Simulation summary

PBEsol predicts that Hf4AuSnN2 [P-6m2] has a min. optical phonon freq. at Γ (imag. as negative) of 50.77 cm^-1, an e-ph resistivity at room temperature (I ∥ ab) of 25.06 μΩ-cm, a phonon contribution to the c-axis resistivity at room temperature of 274.8 μΩ-cm, a λe-ph of 0.485 and an electron mean free path (EMFP) at room temperature of 6.293 nm.
optB88-vdW gives Co3CuAl2 [P4mm] ((001) biaxial strain, ε∥ = +3%, ε⊥ = 0) a magnetization M of 0.43 μB/atom.
r2SCAN predicts that GaAl4N5 [Immm] (remark: without LO-TO splitting) has a highest optical phonon frequency at Γ of 803 cm^-1.
HSE06+BSE predicts that RbK2H2F [I4/mmm] has an exciton binding energy (lowest direct state) of 1.244 eV, an EX (lowest bright state) of 3.707 eV and an index of refraction at 589 nm (excitons included) of 1.816.
MACE-MPA-0 (machine-learned potential) predicts that C15 NbCr2 [Fd-3m] (biaxial ε∥ = +0.5%, (001) plane) has a mean atomic volume of 14.1 Å3/atom. As measured, unstrained NbCr2 (Fd-3m) has a volume of 14.13 Å³/atom (diffraction).
r²SCAN+D3(BJ) gives In3GaSe3S [Cm] (+0.5% uniaxial strain along [001]) a ΔE vs. the undeformed cell of 0.148 meV/atom and a tension-positive uniaxial stress of 0.346 GPa.
r2SCAN gives ordered Mo0.5W0.5Pt5 [C2/m] a mean atomic volume of 15.3 Å3/atom.
PBEsol+DMFT predicts that BaRu2O6 [P-31m] has a maximum PM-phase persistent d-shell moment of 0.733 Bohr magnetons, a maximum equal-time d-shell moment of 1.827 Bohr magnetons and a mass enhancement factor of 1.815.
PBEsol gives Ag2HPS4 [P1] (remark: without LO-TO splitting) a highest optical phonon frequency at Γ of 2356 cm^-1.
optB88-vdW predicts that Ni3SnN [Pm-3m] (biaxial ε∥ = -1.5%, (111) plane) (remark: without LO-TO splitting) has a highest optical phonon frequency at Γ of 490 cm^-1.
PET-MAD-S 1.6 (machine-learned potential) predicts that TiPtSi [F-43m] (biaxial ε∥ = +0.5%, (001) plane) has a mean atomic volume of 16.9 Å3/atom.
Hartree-Fock gives Li3WO3F3 [R3] a polycrystalline shear modulus in the Voigt-Reuss-Hill approximation of 28.30 GPa, a VRH-averaged elastic modulus E of 73.97 GPa, a stiffness matrix element C11 of 124.4 GPa, a stiffness matrix element C12 of 46.91 GPa and a stiffness matrix element C13 of 24.61 GPa.
HSE06 predicts that BaCa2SeO6 [R-3] has a theoretical band-gap energy of 4.63 eV.
PBEsol predicts that chalcopyrite copper aluminum telluride (biaxial ε∥ = -1.6%, (001) plane) has a mean atomic volume of 26.5 Å3/atom.
PBEsol predicts that IrPS [Pmn21] has a speed of sound (shear waves, polycrystal) of 3.550 km/s and a Debye temperature derived from elastic moduli of 472.2 K.
r2SCAN predicts that RhPd5 [P4/mmm] (biaxial ε∥ = -3%, (100) plane) has a mean atomic volume of 14.4 Å3/atom.